DFT results

Compound, Space group, Case, Method, Remark, Result, experiment
AlGaSb2, "R3m, no. 160", -, PET-OMAD-S+D3(BJ) (machine-learned potential), -, volume 27.9 Å³/atom, -
cubic perovskite RuSrO3, -, -, r2SCAN, doubtful, net moment 0.43 μB/atom, RuSrO3 (orthorhombic): saturation moment per atom 0.28 μB (low temperature)
Al2PAs, P3m1, -3% uniaxial strain along [0001], PBEsol, -, "energy relative to the unstrained cell 9.066 meV/atom; uniaxial stress, positive in tension -4.331 GPa", -
Al4MoW, "F222, no. 22", -, EAM (force field), doubtful: it relaxed to a cell whose proportions differ from the given one's by over 8%, bulk modulus 139 GPa, -
AlIn2Sb2As, "P3m1, no. 156", -, PBE, without LO-TO splitting, top optical phonon 331 cm-1, -
SiSn, "P-3m1, no. 164", -, PBEsol, -, bulk modulus 56 GPa, -
ilmenite-type MnGeO3, -, -, PBEsol, -, volume 10.5 Å³/atom, MnGeO3 (Pbca): volume 12.07 Å³/atom (diffraction)
CrTaN2, "Pmm2, no. 25", in the TaWN2 lattice, PW91, -, net moment 0.21 μB/atom, -